BeSr2O3 (Cmce)
functional: DFT (r2SCAN)
volume: 13.2 Å³ per atom

321 phase Nb3CAs2
functional: DFT (r2SCAN)
magnetic moment: 0.00 μB per atom

GaGe3Te (R-3m)
functional: r2SCAN+D4
density: 5.37 g/cm³
energy above competing phases: 7 meV/atom

K2NaS3C3N3 (R3)
functional: hybrid DFT (HSE06)
calculated least direct gap: 5.58 eV

PbLi8O6 (R-3)
functional: r2SCAN, averaged at 300 K
mean hole mass: 2.49 mₑ

NaIBr2 (R-3m)
functional: hybrid DFT (HSE06)
calculated least direct gap: 2.13 eV

Sn2CsBr5 (I4/mcm)
functional: DFT (r2SCAN)
holes' distance to the next band at their edge: 0.25 eV
ratio of the heavier carrier's mean mass to the lighter one's: 7.62
mean mass of the heavier carrier: 3.47 mₑ

TiO5S (Pnma)
functional: r2SCAN+rVV10
formation energy: -2.25 eV per atom
experimental value: TiO5S (phase not stated): formation enthalpy -1637 kJ/mol (298 K)

AgTi2 (I4/mmm)
functional: isotropic Eliashberg theory in PBEsol
superconducting temperature by isotropic Eliashberg theory: 0.0 K

PdBr2 (Pnnm), temperature: 600, doping: 21
functional: DFT (r2SCAN)
conductivity mass with 10²¹ electrons per cm³ at 600 K: 1.47 mₑ
complexity factor with 10²¹ electrons per cm³ at 600 K: 6.2
peak power factor with electrons at 600 K for 10 fs along the best axis: 189.7 μW/(cm K²)
conductivity mass with 10²¹ holes per cm³ at 600 K: 1.60 mₑ
complexity factor with 10²¹ holes per cm³ at 600 K: 0.9
peak power factor with holes at 600 K for 10 fs along the best axis: 20.3 μW/(cm K²)

ZnGeClF3 (Pnma)
functional: r2SCAN+D4
volume: 17.0 Å³ per atom

Al2TeO6 (P42/mnm)
functional: DFT (r2SCAN)
density: 5.32 g/cm³
energy above competing phases: -128 meV/atom
cohesive energy: 5.32 eV/atom

LuBF6 (Pca21)
functional: r2SCAN, of the electrons alone, at long wavelengths
refractive index: 1.428
birefringence: 0.031

Sn2Pt3Li (P6/mmm)
functional: DFT (PBEsol)
phonon-limited resistivity at 300 K along the best direction: 3.62 μΩ cm
ratio of the highest to the lowest resistivity by direction: 7.26
phonon-limited resistivity at 77 K by Ziman's formula: 1.72 μΩ cm
rise of the phonon-limited resistivity with temperature at 300 K: 0.35 % per K
Drude lifetime of the electrons at 300 K: 18.5 fs
plasma energy in PBEsol: 5.58 eV

Ag2Te3 (P21212)
functional: r2SCAN+rVV10
volume: 28.1 Å³ per atom

IrLi2Ge (F-43m)
functional: DFT (r2SCAN)
magnetic moment: 0.00 μB per atom

HgK2Se2 (Pbam)
functional: r2SCAN+rVV10
static dielectric constant: 7.4

Cs2MnGeCl6 (Amm2)
functional: HSE06+D3
calculated band gap: 2.81 eV

Sr4N2HBr (R-3m)
functional: hybrid DFT (HSE06)
calculated band gap: 2.94 eV

CaSn2N2 (P-3m1)
functional: r2SCAN, of the electrons alone, at long wavelengths
refractive index: 2.961
birefringence: 0.536

GaInMgTe4 (I-4)
functional: r2SCAN+rVV10 with independent particles and r2SCAN+rVV10's gap, where absorption reaches 1 per μm
photon energy at which absorption reaches 1 per μm: 1.27 eV

Zn2PbS2 (P3m1), wavelength: 555, thickness: 200
functional: PBEsol, for the best-conducting or the mean polarisation
photon energy at which transitions between bands give an ε2 of 1 for the best-conducting or the mean polarisation: 0.31 eV

Na2B2F4H4 (P1), gap: G0W0, wavelength: 157, thickness: 500
functional: r2SCAN with independent particles and G0W0's gap, where absorption reaches 1 per μm
photon energy at which absorption reaches 1 per μm: 10.77 eV

TiCoO3 (R-3)
functional: harmonic phonons (r2SCAN+U, with PBEsol+U's Born charges)
lowest optical phonon at Γ (negative if imaginary) by r2SCAN+U: 166 cm⁻¹
highest phonon at Γ without the LO shift by r2SCAN+U: 694 cm⁻¹
lowest phonon among the waves that double the cell (negative if imaginary) by r2SCAN+U: 117 cm⁻¹
most imaginary phonon (negative, or 0 if there is none) by r2SCAN+U: 0 cm⁻¹
top of the phonon spectrum by r2SCAN+U: 753 cm⁻¹
mean phonon frequency by r2SCAN+U: 368 cm⁻¹
experimental value: highest zone-centre phonon 695 cm⁻¹ (powder, Raman spectroscopy)